| Formula | Space group | System | Theory | Remark | Result | experiment |
|---|---|---|---|---|---|---|
| Cl2 Hg7 O3 | No. 57 | (001) plane strained biaxially by -1% | CHGNet 0.3.0 (machine-learned potential) | without LO-TO splitting | highest-frequency Γ mode without LO–TO splitting 401 1/cm | - |
| Al2 Ba1 O8 Ti2 | No. 147 | - | rigid-ion Morse (force field) | - | V/N 16.0 Å3/atom | - |
| Co3 V2 Zr1 | No. 123 | - | vdW-DF-cx | - | DOS near EF (about ±0.2 eV) 1.066 states/eV per atom; spin polarization near the Fermi level 25.26 %; largest local magnetic moment (spin contribution) 1.065 μ_B | - |
| Al1 In1 Se3 | No. 160 | - | r2SCAN+D3(BJ) | - | density ρ 5.079 g/cm³; average nearest-neighbor distance 2.544 angstrom; lattice parameter a 3.854 angstrom; cell length c 28.88 angstrom; mean Al-site bond distance (CN = 6) 2.603 angstrom | - |
| Cu2SiSe3 | Cc | +1.5% biaxial strain in the (010) plane | DFT (r2SCAN) | - | lattice parameter a 6.777 angstrom; b-axis lattice constant 11.61 angstrom; cell length c 6.778 angstrom; density ρ 5.148 g/cm³; average nearest-neighbor distance 2.330 angstrom; shortest Si–X distance (X in the first shell) 2.267 angstrom | Cu2SiSe3 (Cc): a = 6.669, b = 11.797, c = 6.633 Å (single crystal, single-crystal X-ray diffraction, on the paper's own axes); unstrained Cu2SiSe3 (β, monoclinic, Cc): density = 5.237 g/cm³ (X-ray density) |
| Ge1 In2 Mg1 N4 | No. 25 | - | vdW-DF3-opt1 | - | DOS near EF (about ±0.2 eV) 0.052 states/eV per atom | - |
| FeRuO4 | Imm2 | - | DFT (PBEsol) | - | density ρ 6.470 g/cm³; average nearest-neighbor distance 1.875 angstrom; lattice parameter a 6.191 angstrom; b-axis lattice constant 6.192 angstrom; cell length c 5.916 angstrom; mean Ru-site bond distance (CN = 6) 1.932 angstrom | - |
| Cd1 Cu4 S8 Sn2 Zn1 | No. 5 | (001) plane strained biaxially by -1% | PET-OMat-S (machine-learned potential) | - | V/N 20.8 Å3/atom | - |
| C7 Hf1 Si6 | No. 44 | - | DFT (PBEsol) | - | V/N 11.0 Å3/atom | - |
| Cu2 Ge1 | No. 225 | - | DFT-LDA | - | E_f 0.14 eV/atom | - |
| chalcopyrite AgAlS₂ | No. 122 | (100) plane strained biaxially by +1% | B1WC | - | calculated band gap Eg 2.99 eV | unstrained AgAlS2 (chalcopyrite, I-42d): band gap = 3.13 eV |
| Cu4 Pt3 | No. 160 | (10-10) plane strained biaxially by -1.5% | EAM (force field) | - | V/N 12.8 Å3/atom | - |